DFT results

Compound & Symmetry & Case & Method & Remark & Result & observed \\
\hline
Sn₆Te₅Se & Amm2, No. 38 & - & PBE & doubtful: the gap is so narrow that the bands may be crossed or inverted & calculated band gap 0.03 eV & - \\
V₂MnNi & P4/mmm, No. 123 & - & SevenNet-l3i5 (machine-learned potential) & - & lowest optical phonon frequency at Γ (imaginary shown as negative) 161.9 cm-1 & - \\
BaCo₂PAs & I4mm, No. 107 & - & PBEsol & - & electronic density of states near the Fermi level (within about 0.2 eV) 0.871 states/eV per atom; spin polarization near the Fermi level 21.88 %; largest atomic spin magnetic moment 0.262 Bohr magnetons & - \\
Ta₂Nb₂CN₃ & I4/mmm, No. 139 & +1.5% biaxial strain in the (001) plane & r2SCAN & - & strain along the (001) plane normal -0.633 % & - \\
diamond cubic Si & Fd3̄m, No. 227 & - & GFN1-xTB (tight binding) & - & Hill shear modulus 46.83 GPa; isotropic Young's modulus in the Voigt–Reuss–Hill (VRH) scheme 118.5 GPa; elastic stiffness constant C11 129.1 GPa; elastic stiffness constant C12 61.46 GPa; elastic stiffness constant C44 58.23 GPa; Voigt-Reuss-Hill Poisson ratio ν_VRH 0.265 & shear modulus 66.2 GPa, Young's modulus 170 GPa (single crystal, LSI chip), C11 166 GPa (cubic, single crystal, 298 K), C12 65 GPa (cubic, single crystal), C44 79 GPa (298 K), Poisson's ratio 0.279 \\
lithium niobate-type TiFeO₃ & - & - & revTPSS & doubtful: it includes the strain energy of another functional's geometry & energy relative to the Cmcm phase -68.88 meV/atom & - \\
Na₂O & Pn3̄m, No. 224 & on the lattice of Ag2O & PBEsol0 & - & calculated band gap 2.74 eV & - \\
Sm-type Li & - & -1% uniaxial strain along [0001] & r2SCAN & - & atomic volume 20.3 Å³/atom & unstrained Li (R-3m): volume 21.06 Å³/atom (20 K, diffraction) \\
defect chalcopyrite CdGa₂Te₄ & I4̄, No. 82 & - & CHGNet 0.3.0 (machine-learned potential) & - & atomic volume 34.1 Å³/atom & volume 31.32 Å³/atom (diffraction) \\
ordered Ge₀.₅Si₀.₅O₂ & Cmmm, No. 65 & +1.6% uniaxial strain along [100] & HSE06@PBE & - & calculated lowest direct bandgap 4.953 eV & - \\
CuPt-ordered In₀.₅Ga₀.₅P & - & +1.5% biaxial strain in the (0001) plane & HSE06@PBE & - & calculated lowest direct bandgap 1.306 eV & unstrained In0.5Ga0.5P (R3m): band gap 1.8 eV (spontaneously ordered sample, approximate value) \\
Nb7MoN8 & Pmm2 & +0.8% biaxial strain in the (010) plane & PET-OMat-S (machine-learned potential) & - & atomic volume 10.9 Å³/atom & - \\
CSi₅N₈ & F4̄3m, No. 216 & - & GFN1-xTB (tight binding) & without LO-TO splitting & highest-frequency Γ mode without LO–TO splitting 886 cm-1 & - \\
Ge₂Si & P3m1, No. 156 & - & HSE06 & - & calculated band gap 1.08 eV & - \\
chalcopyrite AgInSe₂ & I4̄2d, No. 122 & at 6 GPa & PBEsol & - & calculated band gap 0.00 eV & AgInSe2 (chalcopyrite, I-42d) at ambient pressure: band gap 1.2 eV (direct) \\
Nb4S3Se5 & P3m1 & - & PBE+D3(BJ) & - & unit cell dimension a 3.377 Å; unit cell dimension c 23.93 Å; volumetric mass density 6.060 g/cc; mean nearest-neighbour (NN) spacing 2.528 Å; minimum first-shell distance around Nb 2.463 Å; distance from niobium to the furthest atom in its first coordination sphere 2.602 Å & - \\
ordered Ga₀.₂₅Al₀.₇₅N & P3m1, No. 156 & -1.5% biaxial strain in the (0001) plane, other dimensions held & HSE06@PBE & - & calculated lowest direct bandgap 4.889 eV & Ga0.25Al0.75N (alloy, wurtzite, P63mc): band gap 5.25 eV (film, 300 K, deep-UV photoluminescence) \\
CsBaI₃ & Pnma, No. 62 & - & PBE0@PBE & - & calculated band gap 5.43 eV & - \\
monoclinic Na₂CO₃ & - & -1.5% biaxial strain in the (001) plane & r2SCAN & doubtful & hole effective mass (harmonic mean over directions) 2.801 mₑ & - \\
Fe₂CoPt₅Ni₂ & P4mm, No. 99 & +1% biaxial strain in the (100) plane & PET-OMat-S (machine-learned potential) & - & atomic volume 13.8 Å³/atom & - \\
TiTe₂ & - & nanosheet & r2SCAN & - & E_vac − E_F 4.86 eV & - \\
ordered Mg₀.₂₅Cd₀.₂₅Zn₀.₅O & P1, No. 1 & - & PBE & - & unit cell dimension a 3.375 Å; b-axis length 5.843 Å; unit cell dimension c 6.369 Å; volumetric mass density 5.126 g/cc; mean nearest-neighbour (NN) spacing 2.021 Å & - \\
Cs₃NbO₈ & I4̄2m, No. 121 & on the lattice of Rb3NbO8 & PBEsol & without LO-TO splitting & highest-frequency Γ mode without LO–TO splitting 917 cm-1 & - \\
ScBAs₂ & Amm2, No. 38 & - & CHGNet 0.3.0 (machine-learned potential) & - & atomic volume 19.2 Å³/atom & - \\
KLiTe & P4/nmm, No. 129 & +3% biaxial strain in the (001) plane, other dimensions held & HSEsol & - & calculated lowest direct bandgap 3.084 eV & - \\
ordered InGa₀.₅Al₀.₅S₃ & P6̄m2, No. 187 & - & PBE & - & electron effective mass m* 0.10 mₑ & - \\
MgSnGe₂N₄ & Cm, No. 8 & at 5 GPa & PBEsol & doubtful & hole effective mass (harmonic mean over directions) 0.742 mₑ & - \\
ordered InP₀.₈As₀.₂ & I4̄m2, No. 119 & - & PET-MAD-S 1.6+D3(BJ) (machine-learned potential) & - & atomic volume 25.9 Å³/atom & - \\
Sr₃HfMn₂O₉ & P4mm, No. 99 & - & PBEsol & - & atomic volume 11.9 Å³/atom & - \\
thortveitite-type Cd2As2O7 & C2/m & - & PBE & - & electron effective mass m* 0.26 mₑ & - \\
ZrTiSi4 & Pmmn & +2% biaxial strain in the (010) plane & LDA & - & electronic density of states near the Fermi level (within about 0.4 eV) 0.280 states/eV per atom; ΔE vs. the undeformed cell 9.455 meV/atom; avg. in-plane stress (+ = tension) 4.986 GPa & - \\
NiAs-type PtBi & P6₃/mmc, No. 194 & - & r2SCAN & - & atomic volume 23.1 Å³/atom & volume 22.13 Å³/atom (diffraction) \\